DFT results

With DFT-r2SCAN, we obtain for Y3Pd12Bi (P4/mmm) (remark: metallic, and in good metals electrons carry most of the heat) a ratio of bulk modulus to shear modulus of 2.48, a v<sub>l</sub> of 4.50 km s⁻¹, a transverse acoustic velocity of 2.31 km s⁻¹, a mean acoustic wave velocity of 2.58 km s⁻¹, a θ<sub>D</sub> of 298 K and a minimum lattice thermal conductivity of 0.76 W/m·K.

With DFT-r2SCAN, we obtain for Y<sub>3</sub>Mg<sub>3</sub>Ir<sub>2</sub>Pt (P-62m, no. 189) (remark: metallic, and in good metals electrons carry most of the heat) a ratio of bulk modulus to shear modulus of 2.69, a v<sub>l</sub> of 4.19 km s⁻¹, a transverse acoustic velocity of 2.09 km s⁻¹, a mean acoustic wave velocity of 2.35 km s⁻¹, a θ<sub>D</sub> of 254 K and a minimum lattice thermal conductivity of 0.62 W/m·K.

Calculations on Mg<sub>3</sub>Sn<sub>7</sub> (C2/m, no. 12) with DFT-r2SCAN (remark: metallic, and in good metals electrons carry most of the heat) yield a ratio of bulk modulus to shear modulus of 9.60, a v<sub>l</sub> of 3.08 km s⁻¹, a transverse acoustic velocity of 0.93 km s⁻¹, a mean acoustic wave velocity of 1.06 km s⁻¹, a θ<sub>D</sub> of 108 K and a minimum lattice thermal conductivity of 0.32 W/m·K.

Calculations on Mn<sub>3</sub>Co<sub>2</sub> (R-3m, no. 166) with DFT-r2SCAN (remark: metallic, and in good metals electrons carry most of the heat) yield a ratio of bulk modulus to shear modulus of 1.56, a v<sub>l</sub> of 5.48 km s⁻¹, a transverse acoustic velocity of 3.22 km s⁻¹, a mean acoustic wave velocity of 3.57 km s⁻¹, a θ<sub>D</sub> of 460 K and a minimum lattice thermal conductivity of 1.2 W/m·K.

With r²SCAN+rVV10, we obtain for PdS<sub>2</sub>O<sub>5</sub> (Cmcm, no. 63) a ratio of bulk modulus to shear modulus of 2.90, a v<sub>l</sub> of 2.81 km s⁻¹, a transverse acoustic velocity of 1.36 km s⁻¹, a mean acoustic wave velocity of 1.53 km s⁻¹, a θ<sub>D</sub> of 189 K and a minimum lattice thermal conductivity of 0.53 W/m·K.

With DFT-r2SCAN, we obtain for TiVNi<sub>6</sub> (P-6m2, no. 187) (remark: metallic, and in good metals electrons carry most of the heat) a ratio of bulk modulus to shear modulus of 2.28, a v<sub>l</sub> of 6.49 km s⁻¹, a transverse acoustic velocity of 3.41 km s⁻¹, a mean acoustic wave velocity of 3.82 km s⁻¹, a θ<sub>D</sub> of 509 K and a minimum lattice thermal conductivity of 1.5 W/m·K.

With DFT-r2SCAN, we obtain for RhZn4 (I4/m) (remark: metallic, and in good metals electrons carry most of the heat) a ratio of bulk modulus to shear modulus of 3.01, a v<sub>l</sub> of 4.65 km s⁻¹, a transverse acoustic velocity of 2.23 km s⁻¹, a mean acoustic wave velocity of 2.51 km s⁻¹, a θ<sub>D</sub> of 313 K and a minimum lattice thermal conductivity of 0.89 W/m·K.

With DFT-r2SCAN, we obtain for Sr<sub>2</sub>Au<sub>2</sub>Zn<sub>3</sub> (C2/m, no. 12) (remark: metallic, and in good metals electrons carry most of the heat) a ratio of bulk modulus to shear modulus of 2.47, a v<sub>l</sub> of 3.27 km s⁻¹, a transverse acoustic velocity of 1.68 km s⁻¹, a mean acoustic wave velocity of 1.88 km s⁻¹, a θ<sub>D</sub> of 197 K and a minimum lattice thermal conductivity of 0.46 W/m·K.

Calculations on K<sub>2</sub>CdSb(SH)S<sub>3</sub> (P-1, no. 2) with r²SCAN+rVV10 yield a ratio of bulk modulus to shear modulus of 2.06, a v<sub>l</sub> of 3.44 km s⁻¹, a transverse acoustic velocity of 1.87 km s⁻¹, a mean acoustic wave velocity of 2.08 km s⁻¹, a θ<sub>D</sub> of 211 K and a minimum lattice thermal conductivity of 0.46 W/m·K.

With DFT-r2SCAN, we obtain for Ca2MgWO6 (C2/m) a ratio of bulk modulus to shear modulus of 1.80, a v<sub>l</sub> of 6.87 km s⁻¹, a transverse acoustic velocity of 3.88 km s⁻¹, a mean acoustic wave velocity of 4.31 km s⁻¹, a θ<sub>D</sub> of 567 K and a minimum lattice thermal conductivity of 1.6 W/m·K.

Calculations on LuMn<sub>4</sub>Al<sub>8</sub> (I4/mmm, no. 139) with DFT-r2SCAN (remark: metallic, and in good metals electrons carry most of the heat) yield a ratio of bulk modulus to shear modulus of 1.15, a v<sub>l</sub> of 6.42 km s⁻¹, a transverse acoustic velocity of 4.08 km s⁻¹, a mean acoustic wave velocity of 4.48 km s⁻¹, a θ<sub>D</sub> of 539 K and a minimum lattice thermal conductivity of 1.3 W/m·K.

Calculations on Rb<sub>5</sub>InPb<sub>8</sub> (R-3m, no. 166) with DFT-r2SCAN yield a ratio of bulk modulus to shear modulus of 2.09, a v<sub>l</sub> of 1.93 km s⁻¹, a transverse acoustic velocity of 1.04 km s⁻¹, a mean acoustic wave velocity of 1.16 km s⁻¹, a θ<sub>D</sub> of 101 K and a minimum lattice thermal conductivity of 0.19 W/m·K.

With DFT-r2SCAN, we obtain for Ba3Ca2Ag3 (Cmcm) (remark: metallic, and in good metals electrons carry most of the heat) a ratio of bulk modulus to shear modulus of 2.29, a v<sub>l</sub> of 2.67 km s⁻¹, a transverse acoustic velocity of 1.40 km s⁻¹, a mean acoustic wave velocity of 1.57 km s⁻¹, a θ<sub>D</sub> of 139 K and a minimum lattice thermal conductivity of 0.27 W/m·K.

Calculations on Ti2Ir2In (P4/mbm) with DFT-r2SCAN (remark: metallic, and in good metals electrons carry most of the heat) yield a ratio of bulk modulus to shear modulus of 2.90, a v<sub>l</sub> of 4.77 km s⁻¹, a transverse acoustic velocity of 2.32 km s⁻¹, a mean acoustic wave velocity of 2.60 km s⁻¹, a θ<sub>D</sub> of 304 K and a minimum lattice thermal conductivity of 0.81 W/m·K.

When PtBi2 (cubic beta phase, Pa-3) is measured, the Debye temperature is 199 K (single crystal, calorimetric, relaxation calorimetry). With r²SCAN+rVV10, we obtain for PtBi2 (Pbca) (remark: metallic, and in good metals electrons carry most of the heat) a ratio of bulk modulus to shear modulus of 2.55, a v<sub>l</sub> of 3.33 km s⁻¹, a transverse acoustic velocity of 1.69 km s⁻¹, a mean acoustic wave velocity of 1.90 km s⁻¹, a θ<sub>D</sub> of 191 K and a minimum lattice thermal conductivity of 0.43 W/m·K.

Calculations on Cu<sub>5</sub>Zn<sub>4</sub>Ga (P4/mmm, no. 123) with DFT-r2SCAN (remark: metallic, and in good metals electrons carry most of the heat) yield a ratio of bulk modulus to shear modulus of 4.03, a v<sub>l</sub> of 4.54 km s⁻¹, a transverse acoustic velocity of 1.96 km s⁻¹, a mean acoustic wave velocity of 2.21 km s⁻¹, a θ<sub>D</sub> of 283 K and a minimum lattice thermal conductivity of 0.87 W/m·K.